Calculated properties

When AlB3N2As2 [#160] is calculated with PBEsol, the formation energy from the elements is -0.30 eV/atom.

We ran PBE+D3(BJ) on Bi2O2Se [I4/mmm] (-2.4% uniaxial strain along [001]) and found that its volume is 18.2 Å^3/atom. In the lab, unstrained Bi2O2Se (I4/mmm) shows a volume of 18.49 Å³/atom (diffraction).

We ran AM05 on Si4Ge3C [P-43m] (-1.5% uniaxial strain along [111]) and found that its volume is 17.7 Å^3/atom.

When LuZn3PAs2 [#187] is calculated with PET-MAD-S 1.6 (machine-learned potential), the formation energy from the elements is -0.50 eV/atom.

When MnCuTe2 [P-3m1] is calculated with PBE, the density is 7.062 g cm⁻³, the average nearest-neighbor distance is 2.806 Å, the a-axis lattice constant is 4.142 Å, the cell length c is 5.913 Å and the Cu-site bond length averaged over the 8 nearest neighbours is 2.840 Å.

We ran PBE+D3(BJ) on Ag2PbGeO4 [#164] (remark: doubtful: it includes the strain energy of another functional's geometry) and found that its formation energy from the elements is -0.62 eV/atom.

We ran rVV10 on AlN [#194] (remark: without LO-TO splitting) and found that its highest phonon wavenumber at q = 0 (without LO–TO splitting) is 849 cm^-1. Experimentally, AlN (F-43m) has a highest zone-centre phonon of 646 cm⁻¹ (film, infrared spectroscopic ellipsometry).

When ordered Ta0.5Nb0.5N [#187] (P-6m2-ordered, unlike-pair fraction 50%) is calculated with PBEsol, the volume is 10.4 Å^3/atom.